| Crystal | Space group | Theory | Electron effective mass along the lightest direction [mₑ] | Maximum electron effective mass m*$_{e}$,max over all directions [mₑ] | n-type DOS effective mass [mₑ] | CB effective density of states at 300 K [cm^-3] | m$_{h}$* [mₑ] | Minimum hole effective mass over all directions [mₑ] | observed |
|---|---|---|---|---|---|---|---|---|---|
| Cu$_{2}$PO$_{4}$ | P$\bar{1}$ | HSE06 | 4.3 | 9.4 | 3.2 | 1.4e+20 | 11 | 5.6 | - |
| CaMg$_{2}$Bi$_{2}$ | P$\bar{3}$m1 | HSE06 with spin–orbit coupling | 0.20 | 0.62 | 0.45 | 7.5e+18 | 0.21 | 0.10 | hole mass 0.46 m_e (single crystal, density-of-states mass from room-temperature Seebeck and Hall data) |
| Ba$_{3}$ZrRu$_{2}$O$_{9}$ | P6$_{3}$/mmc | HSE06 | 0.99 | 1.6 | 0.81 | 1.8e+19 | 2.4 | 2.2 | - |
| CuIn$_{3}$As$_{2}$Se$_{2}$ | P$\bar{4}$m2 | HSE06 with spin–orbit coupling | 0.050 | 0.054 | 0.046 | 2.5e+17 | 0.67 | 0.66 | - |
| Si$_{2}$Se | Cmcm | HSE06 | 0.14 | 22 | 0.86 | 2e+19 | 0.32 | 0.15 | - |
| HgInAsSe | R3m | HSE06 with spin–orbit coupling | 0.028 | 0.036 | 0.026 | 1e+17 | 0.32 | 0.24 | - |
| AuSb2O6 | P21/c | HSE06 | 0.26 | 0.41 | 0.36 | 5.4e+18 | 2.9 | 1.8 | - |
| Bi$_{2}$MnTe$_{4}$ (manganese bismuth telluride) | R$\bar{3}$m | HSE06 | 0.28 | 0.63 | 0.92 | 2.2e+19 | 0.50 | 0.46 | - |
| enargite-type Cu$_{3}$SbS$_{4}$ | - | HSE06 with spin–orbit coupling | 0.13 | 0.15 | 0.12 | 1.1e+18 | 1.1 | 0.89 | - |
| La5Cu5O13 | P4/m | HSE06 | 1.0 | 1.3 | 1.0 | 2.6e+19 | 1.4 | 0.88 | - |
| anti-Ruddlesden-Popper Ba$_{4}$Bi$_{2}$O | - | HSE06 with spin–orbit coupling | 0.14 | 0.82 | 0.24 | 2.9e+18 | 0.18 | 0.12 | - |
| CaCuSb | P6$_{3}$/mmc | HSE06 with spin–orbit coupling | 0.37 | 0.85 | 2.1 | 7.6e+19 | 0.12 | 0.090 | - |